DFT results

Calculations on γ′-Ni3Al [Pm-3m] with PBEsol yield a DOS near EF (about ±0.2 eV) of 0.895 states/eV per atom, a mean magnitude of the group velocity on the Fermi surface of 2.383 10⁵ m/s, a spin polarization near the Fermi level of -39.42 % and a maximum local spin moment of 0.240 Bohr magnetons. Measurements on it find an ordered moment of 0.075 μB (cubic Cu3Au type (L1_2), for Ni, magnetisation). Calculations on Ca2P [#166] with vdW-DF-cx yield a lowest optical phonon frequency at Γ (imaginary shown as negative) of 155.1 cm^-1. With PBE, we obtain for InGaAlP3 [#156] (on the lattice of InGaAlAs3) a computed bandgap energy of 0.25 eV. With r2SCAN, we obtain for Hf2Ta3NbC6 [Pm] (-2% biaxial strain in the (001) plane) a volume of 11.2 A^3/atom.